Computed values

r²SCAN gives the (0 1 1) Ta₅Mo₆Fe surface in Immm, orthorhombic a surface energy σ of 3.1 J m⁻².

r²SCAN predicts that Ca₂Co₂Cl in P6₃/mmc, hexagonal has a calculated density of 3.67 g/cm³, an energy relative to the most stable decomposition products of 38 meV/atom, a crystal binding energy relative to isolated atoms of 3.77 eV/atom and a DOS at the Fermi level of 0.27 per eV per atom.

r²SCAN+U gives K4MnF6 in R-3c a shear elastic modulus of 19 GPa and a Young's modulus of 48 GPa.

r²SCAN+DMFT at 600 K gives Ca₂RhO₄ in Cmce, orthorhombic a proportion of states on the magnetic ions at the poorer edge of the DMFT band gap, defined as 0 if the gap is absent or set by a broad band of 0.00 %.

r²SCAN gives the (1 1 1) ZrP₂ surface in Pnma, orthorhombic a surface energy σ of 1.2 J m⁻².

the RPA on the bulk modulus (on r²SCAN's orbitals) gives Cu₂Al₂Te₃S in C2, monoclinic a random phase approximation (RPA) bulk modulus B of 62.3 GPa.

r²SCAN+rVV10 predicts that Zn2Sn2SbP3 in C2 has a calculated density of 4.98 g/cm³, an energy relative to the most stable decomposition products of 32 meV/atom and a crystal binding energy relative to isolated atoms of 3.15 eV/atom.

r²SCAN predicts that Ta₂WRu in Fm-3m, cubic (element: Ru) has a site-to-site spread (max − min) in ⁹⁹Ru Mössbauer isomer shift of 0.00 mm/s and a ⁹⁹Ru quadrupole coupling of 0.00 mm/s.

r²SCAN gives Sm3CoGa2 in Pnma a bulk modulus B of 52 GPa.

r²SCAN+rVV10 gives Zn₂GeSiP₄ in I-4, tetragonal a heat of formation of -0.3 eV/atom.

r²SCAN gives Ag₃SbS₄ in I-42m, tetragonal a shear elastic modulus of 12 GPa and a Young's modulus of 33 GPa.

r²SCAN gives AlB2-type CrB₂ in P6/mmm, hexagonal a largest local moment of 1.91 Bohr magnetons, a magnetic polarization J of 0.00 T, a magnitude of the spin polarization at the Fermi level of 0.00 % and an energetic preference for ferromagnetism over the lowest-lying alternative ordering of -28 meV per magnetic atom. Experiment gives it an ordered moment of 0.5 μB (hexagonal C32 (AlB2-type), single crystal, for Cr, neutron scattering).

r²SCAN predicts that Nb4AlC3 in P63/mmc has a shear elastic modulus of 154 GPa and a Young's modulus of 376 GPa. Experiment gives it a shear modulus of 127 GPa and a Young's modulus of 306 GPa.

r²SCAN gives the (0 1 0) CaMgO₂ surface in Pmmn, orthorhombic an ionization energy of 4.6 eV.

r²SCAN predicts that the (21-31) Li₄Pt₃Si surface in R32, rhombohedral has a surface energy σ of 1.2 J m⁻².

r²SCAN predicts that the (0 0 1) Ba₂AgAu₂ surface in C2/m, monoclinic has a surface energy σ of 0.5 J m⁻².

r²SCAN predicts that GaSiO₃ in P2₁, monoclinic has a total magnetic moment per atom of 0.0 μ_B/atom.

r²SCAN+U predicts that Co₂V₂O₇ in P2₁/c, monoclinic has a shear elastic modulus of 51 GPa and a Young's modulus of 132 GPa.

AMSET (on r²SCAN's bands) gives Sr₂ZnS₃ in Pnma, orthorhombic an electron mobility in the cell of 34.1 cm2/V·s and a μ_p in the cell of 6.6 cm2/V·s.

r²SCAN+rVV10 predicts that (SOF₃)(AsF₆) in Pnma, orthorhombic has a calculated density of 3.09 g/cm³, an energy relative to the most stable decomposition products of 24 meV/atom and a crystal binding energy relative to isolated atoms of 3.43 eV/atom.

r²SCAN predicts that SrNiH₃ in Pm-3m, cubic has a total magnetic moment per atom of 0.0 μ_B/atom.

r²SCAN gives K₂Ni₃F₈ in C2/m, monoclinic a calculated density of 3.52 g/cm³, an energy relative to the most stable decomposition products of 62 meV/atom and a crystal binding energy relative to isolated atoms of 4.24 eV/atom.

r²SCAN+U predicts that Li₅Mn₃Ti₂O₁₀ in P-1, triclinic has a heat of formation of -2.5 eV/atom.

r²SCAN+U gives Mg₂MnWO₆ in R3, rhombohedral a calculated density of 5.86 g/cm³ and an energy relative to the most stable decomposition products of 17 meV/atom.

r²SCAN predicts that CdIn₄Sb₄S in Imm2, orthorhombic has a mean atomic volume of 33 Å^3/atom.

HSE gives La₂Hf₂O₇ pyrochlore a theoretical direct band gap of 5.95 eV, a calculated density of 7.95 g/cm³ and an energy relative to the most stable decomposition products of -66 meV/atom. Experimentally, La2Hf2O7 (Fd-3m) has a density of 7.84 g/cm³ (pyrochlore).

r²SCAN predicts that the (0 1 0) SrSiN₂ surface in Cmce, orthorhombic has an ionization energy of 1.9 eV.

r²SCAN gives Sr2Ti6O13 in C2/m a calculated density of 4.33 g/cm³, an energy relative to the most stable decomposition products of 8 meV/atom and a crystal binding energy relative to isolated atoms of 6.62 eV/atom.

r²SCAN+rVV10 predicts that the (1 2 1) LiAu₄F₅ surface in I4, tetragonal (remark: perhaps lowered by a distortion) has a surface energy σ of 0.3 J m⁻².

r²SCAN+U gives serrabrancaite (MnPO₄·H₂O) a heat of formation of -2.0 eV/atom.

r²SCAN+rVV10 predicts that the (11-1) surface of Au2BrCl3 in P-1 has a surface energy σ of 0.2 J m⁻².

r²SCAN predicts that Ti₂NbZn in F-43m, cubic has a shear elastic modulus of 27 GPa and a Young's modulus of 76 GPa.